Formula; Symmetry; observed; Functional; Formation energy [eV per atom]
Pd7AuGe; Imm2; -; r2SCAN; -0.17
RhAsSe; Pbca; -; r2SCAN+rVV10; -0.67
AlBCaO4; Pccn; -; r2SCAN; -3.14
LiMn3Te4; P-43m; -; r2SCAN; -0.60
In3As2P; Cmc21; -; r2SCAN+rVV10; -0.35
AlB2-type beryllium diboride; -; BeB2 (phase not stated): formation enthalpy -15.5 kcal/mol (298 K); r2SCAN; 0.15
LiGaTi2O6 (lithium gallium titanium oxide); C2/m; -; r2SCAN; -2.74
InV7O18 (indium vanadium oxide); P-1; -; r2SCAN+U; -2.31
AlAs4CdGaSi; I-4; -; r2SCANh; -0.35
Hf2TiO6; P42/mnm; -; r2SCAN+U; -3.65
Nb3As; Pm-3n; -; r2SCAN+rVV10; -0.46
MgNb2N3 (magnesium niobium nitride); P6_3/mmc; -; r2SCAN; -1.29
LiO2; R-3m; -; LDA; -1.22
BaCeN2 (barium cerium nitride); R-3m; -; r2SCAN; -1.24
STe2Zn3; Cc; -; r2SCANh; -0.72
CaMnGe (calcium manganese germanide); Pnma; -; r2SCAN; -0.58
CaSc3O4 (calcium scandium oxide); R-3m; -; r2SCAN; -3.13
INa3Te2; P6_3/mmc; -; r2SCAN+rVV10; -1.02
BaAl2O4 (barium aluminum oxide); P1; BaAl2O4 (P63): formation enthalpy -2324 kJ/mol (298 K, Kubaschewski's thermochemical tables); r2SCAN; -3.33
WMoO6; Pc; -; r2SCAN+U; -2.03
Na2Ca2N; P-3m1; -; r2SCAN+rVV10; -0.55
Mg12GaP3N4; P4/mmm; -; r2SCAN; -0.75
Bi2(CO3)3 (dibismuth tricarbonate); Cm; -; rev-vdW-DF2; -1.40
Ni3PdO8 (nickel palladium oxide); R-3m; -; r2SCAN; -0.76